First-principles data

Compound, Symmetry, Case, measured, Method, Remark, Theoretical smallest direct gap [eV]
La4MgOS6, P63mc, on the lattice of La4MnOS6, -, HSEsol, -, 3.864
Sn5MgO6 (tin magnesium oxide), #99, (001)-plane biaxial strain: +0.75%, -, LDA, -, 1.371
In4Se3S, #156, (0001)-plane biaxial strain: -1.5%, -, HSE06@PBE, -, 1.398
PbSb2Te4, -, sheet, -, r2SCAN, -, 1.162
Ag2TaNbO6 (silver tantalum niobium oxide), #146, "ε_biax = +2.4% in the (11-20) plane, all other strains zero", -, PBEsol, -, 2.055
LaYAl2O6 (lanthanum yttrium aluminum oxide), #155, (0001)-plane biaxial strain: +2.4%, -, PW91, -, 4.556
wurtzite indium nitride, -, -, "band gap 0.7 eV (wurtzite, 298 K, approximate)", HSE06, -, 0.750
K2TaNbO6 (potassium tantalum niobium oxide), #160, -, -, PBE+U, -, 2.070
WSTe, #160, under 2 GPa, -, PBE0, -, 2.616
hafnium disulfide, -, "two-dimensional (2D) nanosheet, uniaxial strain of +3% in the sheet plane, transverse to the shortest primitive vector", -, PBEsol, -, 1.734
HgCl, I4/mmm, -, -, HSE06@PBE, -, 3.848
Ru2GeSi, #4, "ε_[010] = -0.75%, uniaxial", "unstrained RuSi0.5Ge0.5 (alloy, P213): band gap 0.2 eV (electrical transport)", HSE06, "doubtful: the step to a band edge, which was taken from another method's bands, may not hold here", 0.668